Computed values

Measurements on unstrained Ca3OSi (Imma) find a band gap of 0.87 eV (powder, diffuse reflectance). We ran r2SCAN meta-GGA on Ca3OSi [Imma, No. 74] (ε_[100] = -1%, uniaxial) and found that its calculated band gap is 0.30 eV.